How well do first-principles methods describe Mg6Cu16Si7 (Fm-3m)?

Volume
- calculated, PBEsol: 13.3 Å³/atom
- calculated, r²SCAN+rVV10: 13.28 Å³/atom
- calculated, r²SCAN: 13.4 Å³/atom
- expt.: 13.63 Å³/atom (diffraction)

Density
- calculated, PBEsol: 5.85 g/cm³
- calculated, r²SCAN: 5.81 g/cm³
- calculated, r²SCAN+rVV10: 5.86 g/cm³
- expt.: 5.57 g/cm³ (Th6Mn23 type)